Calculated properties

* Ag₂InScO₄ (P3̄m1): r2SCAN density 6.365 g/cm³, mean distance to the nearest neighbour 2.095 Å, lattice constant a 3.251 Å, lattice constant c 12.53 Å, mean distance from the Sc site to its 6 nearest neighbours 2.133 Å
* Ta₃Mn₃Ir₃Al₂Tl (Imm2), (001)-plane biaxial strain: -2.25%: r2SCAN theoretical smallest direct gap 0.445 eV
* Tb₂O₂S (P3̄m1): r2SCAN volume 16.6 Å³/atom
* NaO (P6₃/mmc), at a pressure of 4.5 GPa: r2SCAN change in volume -7.322 %
* Y₃LuSb₂Te₂ (Cm): PET-OMAD-S (machine-learned potential) shear modulus (Hill average) 23.64 GPa, Young's modulus (Hill average) 62.72 GPa, highest zone-centre vibration of the computed cell 174.9 cm⁻¹, Poisson's ratio (Hill average) 0.327, longitudinal speed of sound in a polycrystal 3.632 km/s, transverse speed of sound in a polycrystal 1.843 km/s
* Sr2AsCl (R-3m), +2% biaxial strain in the (0001) plane: PBEsol energy relative to the unstrained cell 4.797 meV/atom, mean in-plane stress, positive in tension 1.248 GPa
* K2NaRhF6 (Fm-3m): LDA volume 13.6 Å³/atom; vs experiment: volume = 14.62 Å³/atom (diffraction)
* Ba₂CaNbO₆ (C2/m): PBEsol volume 15.0 Å³/atom
* Cu₂AlSi (Fm3̄m): TM volume 12.8 Å³/atom
* SnZn₄Se₅ (Imm2): r2SCAN theoretical smallest direct gap 1.375 eV
* Sc2RhZn3 (R-3m): r2SCAN density 6.631 g/cm³, mean distance to the nearest neighbour 2.708 Å, lattice constant a 5.099 Å, lattice constant c 12.98 Å, mean distance from the Rh site to its 6 nearest neighbours 2.616 Å
* Ca3Hf2O7 (I4/mmm): SevenNet-0 (machine-learned potential) energy of formation -3.23 eV/atom
* Mg₃RuGa₃Ge₂ (P6̄2m): r2SCAN+SOC density of states within about 0.2 eV of the Fermi level 0.251 states/eV per atom
* NaTaSe₂ (P6̄m2): PBEsol lowest optical phonon at the zone centre (negative if imaginary) 117.4 cm⁻¹, mean lattice thermal conductivity at 300 K 6.256 W/(m K), lattice thermal conductivity across the c axis at 300 K 8.085 W/(m K), lattice thermal conductivity along the c axis at 300 K 2.600 W/(m K), mean lattice thermal conductivity at 300 K with a single isotope of each element 6.356 W/(m K)
* BaCuYSe₃ (P2₁/m): r2SCAN (remark: doubtful) hole mass (harmonic mean over directions) 0.921 m_e
* CsK₄CuO₂Se (P4/mmm), ε_[001] = +1.5%, uniaxial: PBEsol (remark: doubtful) mean electronic relative permittivity 3.469, long-wavelength refractive index (mean over directions) 1.863
* RbAgZnS₂ (C2/c), constrained to the RbNaZnS₂ lattice: PBEsol lowest optical phonon at the zone centre (negative if imaginary) 24.39 cm⁻¹
* Ir₂Pt (Immm): PBEsol volume 14.4 Å³/atom
* Cu₂Al₂STe₃ (C2): PBEsol elastic Debye temperature 266.8 K
* Al7P4Sb3 (R3m), on the lattice of Ga7P4Sb3: r2SCAN+D3(BJ)-ATM+SOC theoretical band gap 0.27 eV
* Ti₃Pd₅ (P4/mmm), (110)-plane biaxial strain: +0.8%: PET-MAD-S 1.6 (machine-learned potential) (remark: without LO-TO splitting) top optical phonon 231 cm-1
* ZnInAl (P4/nmm): r2SCAN volume 19.0 Å³/atom
* Sn2GeSi2 (R-3m), +0.8% biaxial strain in the (0001) plane: HSE06 (remark: doubtful) theoretical smallest direct gap 0.407 eV
* BaLaIr₂Ge₂ (P4mm): PBEsol phonon-limited resistivity at 300 K 66.9 μΩ cm
* FePtSi₂ (P4/mmm): r2SCAN energy of formation -0.15 eV/atom
* SrMg₂TeO₆ (R3̄), at a pressure of 2.5 GPa: G0W0+BSE binding energy of the lowest direct exciton 1.318 eV, energy of the lowest bright exciton 6.012 eV, refractive index at 589 nm with excitons 1.802
* MgGeF₆ (Fm3̄m): LDA mean electronic relative permittivity 1.930, long-wavelength refractive index (mean over directions) 1.389, birefringence (extraordinary less ordinary index) 0.000
* C₅P₄ (R3c), at a pressure of 1 GPa: rVV10 volume 19.3 Å³/atom
* ordered Cd₀.₄Zn₀.₆Te (I4̄m2): MACE-MPA-0 (machine-learned potential) (remark: without LO-TO splitting) top optical phonon 178 cm-1
* InGa₂Al₂As₅ (I4̄m2), under uniaxial strain of +3% in the [110] direction, other dimensions fixed: GFN1-xTB (tight binding) (remark: without LO-TO splitting) top optical phonon 323 cm-1
* kesterite-type Cu₂ZnSnS₄, ε_[001] = -1.5%, uniaxial: PBEsol (remark: doubtful: the gap is so narrow that the bands may be crossed or inverted) theoretical band gap 0.09 eV
* ZrPdNiGa (F4̄3m): LDA (remark: doubtful: it includes the strain energy of another functional's geometry) energy of formation -0.63 eV/atom